ScNbMo2Fe2 (Imm2), -1% uniaxial strain along [010] by PBEsol => volume 14.8 Å^3/atom
TiSi2GeO8 (P-1), at p = 8 GPa by r2SCAN => volume 8.6 Å^3/atom
ditantalum pentoxide (Ta2O5) (Cmmm), uniaxial strain ε = +3% along [001] by PBE => volume 14.4 Å^3/atom; vs measured: unstrained Ta2O5 (Pmmm): volume = 12.73 Å³/atom (diffraction)
LiNbSe3 (C2/m) by SevenNet-l3i5 (machine-learned potential) (remark: doubtful: it relaxed to a cell whose proportions differ from the given one's by over 8%) => volume 23.8 Å^3/atom
B2 ScRu, at p = 4 GPa by MACE-MPA-0 (machine-learned potential) => volume 16.2 Å^3/atom; vs measured: ScRu (Pm-3m) at ambient pressure: volume = 16.43 Å³/atom (diffraction)
NbVWS8 (Cm), at p = 2 GPa by r2SCAN+D3(BJ) => volume 25.1 Å^3/atom
Lu2InGaO6 (P-6m2) by PBEsol => volume 12.6 Å^3/atom
A15 Mo3Ga, at p = 3 GPa by LDA => volume 14.5 Å^3/atom; vs measured: Mo3Ga (Pm-3n) at ambient pressure: volume = 15.05 Å³/atom (35 K, diffraction)